{"formula": "ScTaO4", "sg": "I-4m2", "case": "[001] axis strained uniaxially by -0.75%", "xc": "DFT-r2SCAN", "elastic strain energy [meV/atom]": 0.373, "tension-positive uniaxial stress [GPa]": -1.027}
{"formula": "V2MoCr", "sg": "F-43m", "case": "under biaxial strain of +1.5% in the (001) plane", "xc": "DFT-PBEsol", "minimum optical phonon frequency ω_min at the Γ point (imaginary modes negative) [1/cm]": 238.9}
{"formula": "MgIn2SnO6", "sg": "R3", "case": "[1-100] axis strained uniaxially by +1%", "xc": "SCAN0", "calculated electronic band gap [eV]": 4.48}
{"formula": "Y2NiAg", "sg": "Amm2", "xc": "DFT-r2SCAN", "density of states within about 0.2 eV of the Fermi energy [states/eV per atom]": 0.634, "mean Fermi velocity ⟨vF⟩ [10⁵ m/s]": 4.136}
{"formula": "Mo4Si3Ge", "sg": "C2/m", "xc": "PET-MAD-S 1.6 (machine-learned potential)", "remark": "without LO-TO splitting", "highest-frequency Γ mode without LO–TO splitting [1/cm]": 445}
{"formula": "TlAuI2", "sg": "C2/m", "xc": "DFT-HSE06", "calculated lowest direct bandgap [eV]": 2.917}
{"formula": "cubic CaZrO3", "sg": "Pm-3m", "xc": "rigid-ion Morse (force field)", "remark": "without LO-TO splitting", "highest-frequency Γ mode without LO–TO splitting [1/cm]": 926}
{"formula": "Ca3Zn2Ga", "sg": "P4/mmm", "case": "under biaxial strain of -0.5% in the (100) plane", "xc": "PET-OMAD-S (machine-learned potential)", "minimum optical phonon frequency ω_min at the Γ point (imaginary modes negative) [1/cm]": 84.45}
{"formula": "Pb3SnTe4", "sg": "C2/m", "xc": "LAK", "formation energy [eV atom⁻¹]": -0.41}
{"formula": "Ca2AlBiO6", "sg": "I4/m", "xc": "AK13", "electron band mass [mₑ]": 0.49}
{"formula": "rock-salt AlSb", "sg": "Fm-3m", "xc": "DFT-PBEsol", "mean atomic volume [Å³ per atom]": 23.0, "measured": "AlSb (F-43m): volume = 28.86 Å³/atom (diffraction)"}
{"formula": "TaAg2Cu3", "sg": "P4mm", "xc": "AM05+SOC", "density of states within about 0.2 eV of the Fermi energy [states/eV per atom]": 0.504}
{"formula": "InGa2AlAs2P2", "sg": "P2", "xc": "DFT-PBEsol", "remark": "doubtful", "average high-frequency dielectric constant": 11.47, "orientationally averaged refractive index in the long-wavelength limit": 3.387}
{"formula": "CsKBrI", "sg": "R3m", "xc": "MS2", "electron band mass [mₑ]": 0.39}
{"formula": "GeS2", "sg": "I-42d", "xc": "DFT-HSE06", "calculated lowest direct bandgap [eV]": 3.922}
{"formula": "CuYCl4", "sg": "I-4", "xc": "DFT-HSE06", "mean atomic volume [Å³ per atom]": 31.4}
{"formula": "Pb3CdS2Se2", "sg": "R3m", "xc": "PET-OMat-S (machine-learned potential)", "formation energy [eV atom⁻¹]": -0.53}
{"formula": "CaPd7", "sg": "Fm-3m", "xc": "SevenNet-l3i5 (machine-learned potential)", "longitudinal wave velocity of the polycrystalline aggregate [km s⁻¹]": 4.431, "transverse elastic wave velocity in the polycrystal [km s⁻¹]": 2.022, "ΘD (elastic) [K]": 267.3}
{"formula": "HfMoS3Te", "sg": "P3m1", "case": "under biaxial strain of +1.6% in the (0001) plane", "xc": "rev-vdW-DF2", "calculated electronic band gap [eV]": 0.00}
{"formula": "MgSn5Te6", "sg": "C2/m", "xc": "DFT-PBEsol", "remark": "without LO-TO splitting", "highest-frequency Γ mode without LO–TO splitting [1/cm]": 167}
{"formula": "HfTiSnPtSe8", "sg": "P2/m", "xc": "r2SCAN+D3(BJ)", "average distance from Hf to its 6 nearest neighbors [Å]": 2.671, "average distance from Ti to its 6 nearest neighbors [Å]": 2.578}
{"formula": "SrSi2", "sg": "P63/mmc", "xc": "PET-OMat-S (machine-learned potential)", "formation energy [eV atom⁻¹]": -0.33, "measured": "SrSi2 (I41/amd): formation enthalpy = -120.9 kJ/mol (298 K, Knudsen effusion mass spectrometry and weight loss)"}
{"formula": "SnGe3O8", "sg": "P2/m", "xc": "DFT (LDA)", "calculated electronic band gap [eV]": 1.06}
{"formula": "hexagonal MnCoGe", "case": "(10-10)-plane biaxial strain: +2.4%, cell clamped out of plane", "xc": "DFT (LDA)", "density of states within about 0.2 eV of the Fermi energy [states/eV per atom]": 0.901, "spin polarization near the Fermi level [%]": -31.23, "largest atomic spin magnetic moment [Bohr magnetons]": 2.958, "measured": "MnCoGe (hexagonal Ni2In-type, P63/mmc): ordered moment = 2.4 μB (for Mn, NMR)"}
{"formula": "CsAlS2", "sg": "C2/c", "xc": "DFT-PBEsol", "static dielectric constant": 7.9}
{"formula": "LiZrPdIn", "sg": "F-43m", "xc": "WC", "mean atomic volume [Å³ per atom]": 17.0}
{"formula": "Sr4AsI5", "sg": "C2/m", "xc": "DFT-PBEsol", "minimum optical phonon frequency ω_min at the Γ point (imaginary modes negative) [1/cm]": 25.59}
{"formula": "Mg2Cd2S3Se", "sg": "Cm", "xc": "DFT-r2SCAN", "formation energy [eV atom⁻¹]": -1.21}
{"formula": "AlSiS3", "sg": "P-31m", "xc": "LAK", "mean atomic volume [Å³ per atom]": 19.5}
{"formula": "CrAu5", "sg": "Cmmm", "case": "under biaxial strain of -1.5% in the (001) plane", "xc": "HSEsol", "calculated electronic band gap [eV]": 0.00}
{"formula": "MgBi2O6", "sg": "C2/m", "xc": "AM05", "minimum optical phonon frequency ω_min at the Γ point (imaginary modes negative) [1/cm]": -72.83}
{"formula": "CoNi3Mn2", "sg": "P2/m", "case": "on the lattice of CoNi3Al2", "xc": "optB88-vdW", "net magnetic moment μ [μB/atom]": 1.71}